HSE06@PBE run on rhombohedral Ru4GeSi3 [R3], under biaxial strain of -2% in the (0001) plane (remark: doubtful: the step to a band edge, which was taken from another method's bands, may not hold here) finished: calculated smallest direct gap = 0.248 eV
GW (G0W0@PBEsol) run on AgAlO2 [P63/mmc], +1.5% biaxial strain in the (0001) plane, other dimensions held finished: calculated smallest direct gap = 3.785 eV
PBEsol+D3(BJ) run on SiC [P63mc] finished: calculated smallest direct gap = 2.969 eV; vs measured: SiC (3C, F-43m): smallest direct gap 6.0 eV (298 K)
DFT-PBEsol run on tetragonal Sr2SnTiO6 [P4/mmm] finished: calculated smallest direct gap = 2.275 eV
HSE06@PBE run on rhombohedral MgB2ZrO6 [R-3], under biaxial strain of -2.25% in the (0001) plane finished: calculated smallest direct gap = 6.609 eV
DFT-HSE06 run on rhombohedral TlBiSe2 [R-3m] finished: calculated smallest direct gap = 0.612 eV
DFT-r2SCAN run on monoclinic ScInN2 [Cm], uniaxial [010] strain of -2.25% finished: calculated smallest direct gap = 1.753 eV
GLLB-SC run on baddeleyite-type TiO2 [P21/c] finished: calculated smallest direct gap = 4.272 eV; vs measured: TiO2 (anatase, I41/amd): smallest direct gap 3.5 eV
DFT-PBEsol run on monoclinic Zn2SnGeO6 [C2/m], uniaxial [001] strain of -2% finished: calculated smallest direct gap = 1.626 eV
WC run on HgZn4S3Se2 [Cm] finished: calculated smallest direct gap = 0.201 eV
HSE06@PBE run on trigonal Bi3Te2Se [P3m1], under biaxial strain of -2.4% in the (0001) plane (remark: doubtful: the step to a band edge, which was taken from another method's bands, may not hold here) finished: calculated smallest direct gap = 0.512 eV
DFT-PBE run on monoclinic Ge3Si3N8 [C2], uniaxial [001] strain of -1.2% finished: calculated smallest direct gap = 3.250 eV
DFT-PBE run on SnBiScTe4, 2D sheet finished: calculated smallest direct gap = 0.772 eV
DFT-r2SCAN run on orthorhombic SrTaNO2 [Pmm2] finished: calculated smallest direct gap = 1.365 eV; vs measured: SrTaNO2 (alloy, I4/mcm): band gap 2.11 eV
GW (G0W0@PBE) run on zinc-blende SiGe [F-43m], -2.25% biaxial strain in the (001) plane finished: calculated smallest direct gap = 2.663 eV
HSEsol run on Mg2STe [P3m1] finished: calculated smallest direct gap = 2.352 eV
rev-vdW-DF2 run on Mg2Br3F, 2D sheet finished: calculated smallest direct gap = 2.348 eV
DFT-r2SCAN run on monoclinic Si2GeSn [Pm] (remark: doubtful: the gap is so narrow that the bands may be crossed or inverted) finished: calculated smallest direct gap = 0.117 eV
HSE06@PBE run on trigonal W3MoSe6Te2 [P3m1], under biaxial strain of +1.5% in the (0001) plane finished: calculated smallest direct gap = 1.580 eV
PBE0@PBE run on trigonal GaAlN2 [P3m1] finished: calculated smallest direct gap = 4.877 eV
DFT-HSE06 run on cubic BaCaTi2O6 [Fm-3m], lattice fixed to that of BaSrTi2O6 finished: calculated smallest direct gap = 3.296 eV
HSE06@PBE run on tetragonal Sr2MgWO6 finished: calculated smallest direct gap = 4.938 eV; vs measured: optical gap 3.6 eV (onset of absorption, approximate)
DFT-PBEsol run on hexagonal BaLa3Sb3S [P-6m2], 3 GPa finished: calculated smallest direct gap = 0.931 eV
PW91 run on hexagonal KPb2PCl2 [P-6m2], 4 GPa (remark: doubtful: the gap is so narrow that the bands may be crossed or inverted) finished: calculated smallest direct gap = 0.794 eV
HSE06@PBE run on Pb2SiO4 [I4/mmm] finished: calculated smallest direct gap = 3.281 eV
GW (G0W0@PBE) run on tetragonal BaTiO3 [P4mm], -3.6% biaxial strain in (001), no Poisson relaxation finished: calculated smallest direct gap = 4.169 eV; vs measured: unstrained BaTiO3 (tetragonal, P4mm): smallest direct gap 3.05 eV (single crystal, 298 K, from k^2 extrapolation, optical absorption edge)
DFT-r2SCAN run on MgAlPO5 [P21/c], +1.12% shear strain between [010] and [001] finished: calculated smallest direct gap = 5.956 eV
PW91 run on orthorhombic Nb2O5 [Cmmm], uniaxial [100] strain of +1.6% finished: calculated smallest direct gap = 1.974 eV; vs measured: unstrained Nb2O5 (orthorhombic T-phase, Pbam): band gap 3.42 eV (powder, UV-vis spectroscopy)
DFT-PBEsol run on monoclinic SiGe2N4 [P2_1/m], under biaxial strain of +3% in the (010) plane finished: calculated smallest direct gap = 2.150 eV
HSE06@PBE run on In4Al4As7Sb [Pm], -0.5% biaxial strain in the (001) plane finished: calculated smallest direct gap = 0.924 eV
GLLB-SC run on Mg2Zn2SSe3 [P3m1] finished: calculated smallest direct gap = 3.273 eV
GW (G0W0@PBE) run on SiAsCl [Ima2], at 1.5 GPa finished: calculated smallest direct gap = 1.754 eV